Task: estimate the LDA result for 4H-SnS2 (P63mc).
Answer: volume 21.7 Å³/atom

Q: What does PBEsol+DMFT give for ZrMoS4 (Pm)?
A: The largest lasting moment of a d shell in the paramagnet is 0.319 μB, the largest instantaneous moment of a d shell is 1.772 μB and the mass enhancement of the quasiparticles is 1.144.

Task: estimate the r²SCAN result for CoPtO2 (R-3m, #166) (biaxially strained by +1.2% in the (0001) plane).
Answer: volume 10.4 Å³/atom

Task: estimate the GGA-PBEsol result for Sc4C2SbAs (P-6m2, #187).
Answer: elastic constant C33 205.0 GPa, elastic constant C44 65.50 GPa, Poisson's ratio (Hill average) 0.272, longitudinal speed of sound in a polycrystal 6.194 km/s, transverse speed of sound in a polycrystal 3.467 km/s and elastic Debye temperature 449.8 K

Task: estimate the WC result for potassium zirconate (K2ZrO3) (Cmmm, #65).
Answer: volume 15.7 Å³/atom
In the lab, K2ZrO3 (Pnma) shows a volume of 18.20 Å³/atom (diffraction).

Task: estimate the r²SCAN result for Hg4ZnMgS5Se (Cm, #8).
Answer: mean electron effective mass 0.08 m_e

Task: estimate the GGA-PBEsol result for PdMg2 (I4/mmm, #139).
Answer: volume 17.6 Å³/atom

Q: What does r2SCAN+rVV10 give for Pt2PdMnO6 (Cmmm, #65) (remark: not the ground state)?
A: The volume is 11.2 Å³/atom.

Task: estimate the HSE result for InBa2AsO6 (Fm-3m, #225).
Answer: calculated band gap 1.77 eV

Q: What does HSEsol give for BiIn2Ni4Ti4Sb (I-4, #82) (biaxially strained by -1.5% in the (001) plane)?
A: The calculated smallest direct gap is 0.570 eV, the energy relative to the unstrained cell is 6.652 meV/atom and the mean in-plane stress, positive in tension is -4.321 GPa.

Q: What does GGA-PBEsol give for AgKCsAs (Ama2, #40)?
A: The volume is 32.4 Å³/atom.

Task: estimate the r2SCAN+D3(BJ) result for TiSn2Se6 (C2/m, #12).
Answer: volume 25.4 Å³/atom

Task: estimate the vdW-DF-cx result for Mo2Ag2Cu (I4mm) (+0.8% uniaxial strain along [001]).
Answer: density of states within about 0.2 eV of the Fermi level 0.693 states/eV per atom, energy relative to the unstrained cell 0.562 meV/atom and uniaxial stress, positive in tension 1.124 GPa

Task: estimate the BEEF-vdW result for ZnAgCd2 (Pm, #6) (remark: doubtful).
Answer: mean Fermi velocity 10.88 10⁵ m/s

Q: What does MACE-MPA-0 (machine-learned potential) give for PtPd5 (P4/mmm, #123)?
A: The elastic constant C44 is 78.76 GPa, the Poisson's ratio (Hill average) is 0.354, the longitudinal speed of sound in a polycrystal is 4.205 km/s, the transverse speed of sound in a polycrystal is 2.000 km/s and the elastic Debye temperature is 268.7 K.

Task: estimate the OFR2 result for ZnMg3Ca2 (R-3m, #166).
Answer: volume 25.1 Å³/atom